Ho2Ti3Si4 (P41212): calculated and measured properties

Volume
- calculated, DFT (r2SCAN): 17.68 Å³/atom
- experiment: 17.26 Å³/atom (diffraction)